First-principles data

Compound & Space group & Functional & Remark & Mean atomic volume [Å³ per atom] & experiment \\
\hline
TaNb2 & Cmmm & r²SCAN+SOC & - & 18.0 & - \\
Cs1 Li1 Se1 & P2$_1$/m & DFT (PBEsol) & doubtful: it relaxed to a cell whose proportions differ from the given one's by over 8% & 37.4 & - \\
MgLaSn & I4/mmm & PET-OMat-S (machine-learned potential) & - & 29.0 & - \\
Mo2 V5 & C2/m & DFT (PBEsol) & - & 13.6 & - \\
Ag6 Al1 & R$\bar{3}$ & DFT (r2SCAN) & - & 17.0 & - \\
Au3 In1 Sn4 Sr2 & P$\bar{4}$m2 & DFT (PBEsol) & - & 25.2 & - \\
orthorhombic perovskite SrNbO$_3$ & - & DFT (PBEsol) & - & 12.9 & volume 13.07 Å³/atom (diffraction) \\
Al3GaSbAs3 & R3m & PET-MAD-S 1.6 (machine-learned potential) & - & 24.5 & - \\
Hf4TiSSe9 & Cm & rVV10 & - & 24.9 & - \\
Al2 Ir1 Ti1 & I$\bar{4}$m2 & DFT (r2SCAN) & - & 14.7 & - \\
Ir1 Ta1 & I4$_1$/amd & DFT (r2SCAN) & - & 15.9 & Ir1 Ta1 (Pmma): volume 15.47 Å³/atom (diffraction) \\
MgSnO2 & Ama2 & hybrid DFT (HSE06) & - & 17.4 & - \\
Li3 Na2 O5 Sb1 & Cm & MACE-MPA-0 (machine-learned potential) & - & 11.7 & - \\
Nb2ZrVB3 & Cm & hybrid DFT (HSE06) & - & 13.4 & - \\
Ba1 O6 Ta4 & P4/mmm & DFT (PBEsol) & - & 12.9 & - \\
As1 Ba2 Mg2 O1 P1 & Cmcm & hybrid DFT (HSE06) & - & 23.0 & - \\
Mo4 Rh5 Zn1 & P4/mmm & MACE-MPA-0 (machine-learned potential) & - & 14.6 & - \\
Au2 Br8 Cl4 Cu2 K3 Rb1 & P$\bar{4}$m2 & DFT (r2SCAN) & - & 29.5 & - \\
FeCo4Ni8 & C2/m & EAM (force field) & - & 11.0 & - \\
In2 Mg7 & P$\bar{3}$1m & DFT (r2SCAN) & - & 22.7 & - \\
Co1 Fe6 Mn6 Ni2 & Cm & MEAM (force field) & - & 11.9 & - \\
germanium diphosphide & Pa$\bar{3}$ & DFT (PBEsol) & - & 17.4 & - \\
NbV4Fe5 & P4/mmm & PET-OMat-S (machine-learned potential) & - & 12.3 & - \\
Ga4 In1 P4 Sb1 & Cm & PET-OMat-S (machine-learned potential) & - & 23.6 & - \\